lead tin selenide (PbSnSe2) (P2_1/m)
functional: r²SCAN
calculated minimum vertical band gap: 0.918 eV

copper selenophosphate (Pmn2_1), (001) in-plane biaxial strain of -3%
functional: PBEsol+D3(BJ)
calculated minimum vertical band gap: 0.343 eV
measured: unstrained Cu3PSe4 (Pmn21): band gap = 1.35 eV (optical band gap)